Calculated properties

[Stillinger-Weber (force field)] Cd3Zn4Se7 (#160), +2% biaxial strain in the (0001) plane, other dimensions held (remark: without LO-TO splitting): highest optical phonon frequency at Γ = 310 1/cm
[hybrid DFT (HSE06)] BaPdZn2Si (#107), +1.5% shear strain between [110] and [001] (remark: without LO-TO splitting): highest optical phonon frequency at Γ = 267 1/cm
[DFT (r2SCAN)] OsGa3 (#136), -1.2% biaxial strain in the (001) plane (remark: without LO-TO splitting): highest optical phonon frequency at Γ = 326 1/cm
[DFT-PBEsol] AgCd2GaO4 (Pmn21) (remark: without LO-TO splitting): highest optical phonon frequency at Γ = 625 1/cm
[hybrid DFT (HSE06)] KAgO2 (#15) (remark: without LO-TO splitting): highest optical phonon frequency at Γ = 616 1/cm
[rev-vdW-DF2] In4S5Te (#12) (remark: without LO-TO splitting): highest optical phonon frequency at Γ = 323 1/cm
[DFT (r2SCAN)] Ca4N2HI (#166) (remark: without LO-TO splitting): highest optical phonon frequency at Γ = 800 1/cm
[DFT (r2SCAN)] Ag2BiGaSe4 (#82) (remark: without LO-TO splitting): highest optical phonon frequency at Γ = 224 1/cm
[DFT-PBEsol] wolframite indium orthotantalate, -1% biaxial strain in the (001) plane (remark: without LO-TO splitting): highest optical phonon frequency at Γ = 814 1/cm; vs expt.: unstrained InTaO4 (P2/c): highest zone-centre phonon = 829 cm⁻¹ (powder, Raman scattering)
[DFT-PBEsol] ScTaC2 (#160) (remark: without LO-TO splitting): highest optical phonon frequency at Γ = 676 1/cm
[DFT (r2SCAN)] Pb2H2O2ClBr (#156) (remark: without LO-TO splitting): highest optical phonon frequency at Γ = 3727 1/cm
[DFT (r2SCAN)] titanium monoarsenide (#187), -2% biaxial strain in the (0001) plane (remark: without LO-TO splitting): highest optical phonon frequency at Γ = 267 1/cm